How well do first-principles methods describe BaC3P3O9NH10 (P-1)?

Volume: calculated: r2SCAN 10.15 Å³/atom; r²SCAN+rVV10 9.87 Å³/atom | lab: 10.11 Å³/atom (293 K, diffraction)